Computed values

rVV10 run on NiCoPd₂Ca₂P₄ [No. 21] finished: density of states within about 0.4 eV of the Fermi level = 0.540 states/eV per atom, spin polarisation near the Fermi level = -14.73 %, largest spin moment on one atom = 0.864 μB
DFT-PBEsol run on Ag₂CuIr₃Sc₆ [No. 71] finished: longitudinal speed of sound in a polycrystal = 4.596 km/s, transverse speed of sound in a polycrystal = 2.157 km/s, elastic Debye temperature = 280.4 K
HSE06+BSE run on ZnBeI₃Br [No. 1] finished: binding energy of the lowest direct exciton = 1.096 eV, energy of the lowest bright exciton = 3.657 eV, refractive index at 589 nm with excitons = 2.092
MS0 run on NaCsH₂I₄ [No. 97] finished: formation energy = -0.77 eV per atom
DFT-HSE06 run on IrLiO₂ [No. 164] finished: calculated smallest direct gap = 3.442 eV
DFT-HSE06 run on BaSbO₃ [No. 146] finished: calculated band gap = 3.42 eV; vs experiment: BaSbO3 (breathing-distorted cubic perovskite, Fm-3m): smallest direct gap 2.54 eV (powder, 300 K, diffuse reflectance spectroscopy)
DFT-HSE06 run on MgMoCl6 [R-3] finished: lowest optical phonon at the zone centre (negative if imaginary) = 94.54 cm⁻¹
PET-OMat-S (machine-learned potential) run on Ni₂NbW₆Ta₃ [No. 71] (remark: without LO-TO splitting) finished: highest zone-center phonon = 247 cm⁻¹